First-principles data

formula & symmetry & system & theory & remark & result & experiment \\
\hline
Mg4Zn3O7 & R-3m, No. 166 & -1.5% [1-100] uniaxial strain & rigid-ion Morse (force field) & - & strain energy 1.804 meV/atom; applied uniaxial stress (σ > 0 for tension) -4.149 GPa & - \\
TaC & P-6m2, No. 187 & in the unit cell of TaN & PBE & - & theoretical electronic band gap 0.00 eV & - \\
WMo & Cmmm, No. 65 & -2.4% equibiaxial strain in (001) & LAK & - & average volume per atom 15.8 A^3/atom & - \\
Pb2TiHfO6 & I4mm & - & PBEsol & - & average volume per atom 13.1 A^3/atom & - \\
CoZnO2 & P3m1 & spins alternating (10-10) planes & PBE & - & net magnetization 0.00 μB/atom & - \\
Hf3Nb3CN5 & P2/m, No. 10 & - & PET-MAD-S 1.6 (machine-learned potential) & - & E_f -1.45 eV per atom & - \\
D022 TiAl3 & - & - & PBE & - & N(E) within ~0.2 eV of EF 0.446 states/eV per atom; average Fermi velocity 4.546 10⁵ m/s; directionally averaged bare plasma frequency 4.205 eV; Drude plasma frequency for light polarized in the basal plane 4.314 eV; intraband plasma frequency ωp (E ∥ c) 3.979 eV; direction-averaged ρλ 14.43 10⁻¹⁶ Ω m² & - \\
CdGeCl6 & - & sheet, on the lattice of CdSiCl6 & HSE06+D3(BJ) & - & electron affinity χ 4.81 eV & - \\
ringwoodite (Mg2SiO4) & - & -1.6% [110] uniaxial strain & HSE06@PBE & - & theoretical minimum direct energy gap 7.004 eV & unstrained Mg2SiO4 (forsterite, Pnma): band gap 8.4 eV (single crystal) \\
In2PAs & P-4m2, No. 115 & under biaxial strain of +1% in the (001) plane, other dimensions fixed & PBE+D3(BJ) & - & strain energy 2.043 meV/atom; avg. in-plane stress (+ = tension) 1.210 GPa & - \\
Ti4VCrC4 & C2/m & -1.2% biaxial strain in the (001) plane & GFN1-xTB (tight binding) & - & strain energy 2.825 meV/atom; avg. in-plane stress (+ = tension) -4.205 GPa & - \\
perovskite KMgH3 & - & -0.75% equibiaxial strain in (001) & PBEsol & - & strain energy 0.565 meV/atom; avg. in-plane stress (+ = tension) -0.646 GPa & - \\
PdPtSe2 & R3m, No. 160 & - & rev-vdW-DF2 & - & E_f -0.22 eV per atom & - \\
TlNbO4 & Cmmm, No. 65 & - & mBJ & doubtful & direction-averaged hole mass mh (harmonic mean) 0.831 m₀ & - \\
PtCo2Si6 & Immm, No. 71 & - & PBE & - & N(E) within ~0.2 eV of EF 0.297 states/eV per atom & - \\
CaZn2Sb2 & P-3m1, No. 164 & - & LAK & - & theoretical electronic band gap 0.24 eV & band gap 0.26 eV (polycrystal, thermal gap from the Seebeck maximum) \\
In2Ge2O5 & P-3m1, No. 164 & - & PBE & - & theoretical minimum direct energy gap 0.429 eV & - \\
In4P3As & Amm2, No. 38 & - & LDA & - & average volume per atom 25.6 A^3/atom & - \\
Co3Cu3Sn2 & R3m & - & PBE & - & E_f 0.13 eV per atom & - \\
NiCu2Hg & P4/mmm & - & PW91 & - & E_f 0.12 eV per atom & - \\
K2TaNbO6 & Fm-3m, No. 225 & - & LAK & - & average volume per atom 13.0 A^3/atom & - \\
cubic CsPbBr3 & Pm-3m, No. 221 & +1.5% [110] uniaxial strain & PBEsol & - & average volume per atom 40.5 A^3/atom & unstrained CsPbBr3 (Pm-3m): volume 40.45 Å³/atom (diffraction) \\
B4SbP3 & P-43m, No. 215 & under biaxial strain of +3% in the (110) plane, other dimensions fixed & PBE+D3(BJ) & - & direction-averaged hole mass mh (harmonic mean) 0.292 m₀ & - \\
Y2Sc3N5 & C2/m & +1.5% uniaxial strain along [100] & PBEsol & - & strain energy 2.773 meV/atom; applied uniaxial stress (σ > 0 for tension) 5.050 GPa & - \\